Computed values

Within WC, Cs₃Li₃P₂ (space group R3̄m) (in the unit cell of Cs₃Li₃As₂) (remark: without LO-TO splitting) is found to have a highest-frequency Γ mode without LO–TO splitting of 489 1/cm.

Within rVV10, GeCl2 (space group P212121) (remark: without LO-TO splitting) is found to have a highest-frequency Γ mode without LO–TO splitting of 255 1/cm.

Within PBEsol, Mg₃HfZr₂Ir₃In₃ (space group Imm2) is found to have a Voigt–Reuss–Hill shear modulus of 52.45 GPa, a polycrystalline Young's modulus (Hill) of 140.2 GPa, a maximum zone-centre vibrational frequency of the computational cell of 312.5 1/cm, a MgZrIrIn–MgHfIrIn mixing energy (F4̄3m endmembers as reference) of -0.559 meV/atom, a Poisson's ratio (Voigt–Reuss–Hill average) of 0.337 and a longitudinal acoustic velocity (polycrystalline average) of 4.466 km s⁻¹.

Within TPSS, Au₂In (space group Fd3̄m) is found to have a density of electronic states g(E) within roughly 0.2 eV on either side of the Fermi level of 0.432 states/eV per atom.

BaYAgSe₃ (space group Cmcm) was studied in r²SCAN, where its K0 equals 48 GPa.

CsRbH₂Cl₄ (space group I422) was studied in r²SCAN0+SOC, where its calculated min. direct gap equals 7.694 eV.

Cu₂SnS₂Te (space group Imm2) (at a pressure of 12 GPa) was studied in BEEF-vdW, where its calculated band gap Eg equals 0.24 eV.

Within CAM-B3LYP, Cd3Hg2S5 (space group R3m) (-2% uniaxial strain along [0001]) is found to have a volume of 25.6 Å^3/atom.

Within PBEsol, Cu₅AgSi (space group P4/mmm) is found to have a lowest optical phonon frequency at Γ (imaginary shown as negative) of 90.57 1/cm.

Within HSE06, In₂C₃N₆ (space group C2/m) (uniaxial [100] strain of -3%) is found to have a longest C bond length in the first coordination shell of 1.279 Å.

Within optB86b-vdW+SOC, CoPd₅ (space group Cmmm) is found to have a density of electronic states g(E) within roughly 0.2 eV on either side of the Fermi level of 1.477 states/eV per atom, a largest local magnetic moment (spin contribution) of 2.095 μ_B and a maximum magnitude of the site-projected orbital moment of 0.133 μ_B.

Cd₂BeS₂Te (space group P3m1) was studied in PBEsol (remark: without LO-TO splitting), where its highest-frequency Γ mode without LO–TO splitting equals 486 1/cm.

Within r²SCAN, Cd2Mg2SSe3 (space group P3m1) is found to have a formation enthalpy of -1.14 eV/atom.

Within r²SCAN, Ag₄BC (space group P4/mmm) is found to have a volume of 14.6 Å^3/atom.

Within PBEsol, Mo₂Co₃Ni (space group P6̄m2) (remark: doubtful) is found to have a net spin moment of 0.30 μB/atom.

Within optB88-vdW, chalcopyrite AgInS2 (space group I-42d) (+3% shear strain between [100] and [001]) is found to have a calculated band gap Eg of 0.21 eV. In experiments on unstrained AgInS2 (chalcopyrite, I-42d), the band gap is 1.91 eV (300 K, direct, photoconductivity).

Zn₃CdSSeTe₂ (space group Cm) was studied in Stillinger-Weber (force field) (remark: without LO-TO splitting), where its highest-frequency Γ mode without LO–TO splitting equals 411 1/cm.

CuIn2 (space group P4/mmm) was studied in r²SCAN, where its resistivity–mean free path product in the basal plane equals 10.12 10⁻¹⁶ Ω m² and its c-axis resistivity scaling figure of merit (ρ0λ) equals 8.362 10⁻¹⁶ Ω m².

Within r²SCAN, SrAu5 (space group P6/mmm) is found to have a crystal density of 13.92 g/cm^3, a mean nearest-neighbour distance of 2.898 Å, a lattice parameter along the a axis of 5.664 Å, a unit-cell parameter c of 4.605 Å and an average Au-site bond length (first coordination sphere) of 2.827 Å. Experimentally, it has a = 5.627, c = 4.616 Å (diffraction).

Within LDA, Bi₂Sn₃P₆ (space group R3m) (in the unit cell of Bi₂Sn₃As₆) is found to have a density of electronic states g(E) within roughly 0.4 eV on either side of the Fermi level of 0.258 states/eV per atom.

Within r²SCAN, SiO2 (space group I-42d) (+1% uniaxial strain along [110]) is found to have a calculated band gap Eg of 6.52 eV. Experiment gives unstrained SiO2 (phase not stated) a band gap of 9.0 eV (300 K).

Within PBEsol, beta1-Cu3Al (space group Fm-3m) is found to have a crystal density of 7.533 g/cm^3, a mean nearest-neighbour distance of 2.498 Å, a lattice parameter along the a axis of 5.768 Å and a ⟨d⟩ from the Cu site to its 8 NNs of 2.498 Å. Experiment gives it a = 5.84 Å (β1, unstable phase, about 300 C).

Sc₂Ni₂Ga (space group Immm) (in the unit cell of Sc₂Ni₂Si) was studied in optB88-vdW (remark: doubtful: the average over energy may be far from the value at the Fermi level itself, and can even change the other way), where its density of electronic states g(E) within roughly 0.2 eV on either side of the Fermi level equals 0.858 states/eV per atom.

Within HSE06, epsilon-iron (+1.5% (112̄0) biaxial strain) is found to have a density of electronic states g(E) within roughly 0.2 eV on either side of the Fermi level of 0.828 states/eV per atom, an average band velocity magnitude at EF of 5.241 10⁵ m/s, an elastic strain energy of 7.971 meV/atom and a mean in-plane stress σ∥ (positive = tensile) of 9.825 GPa.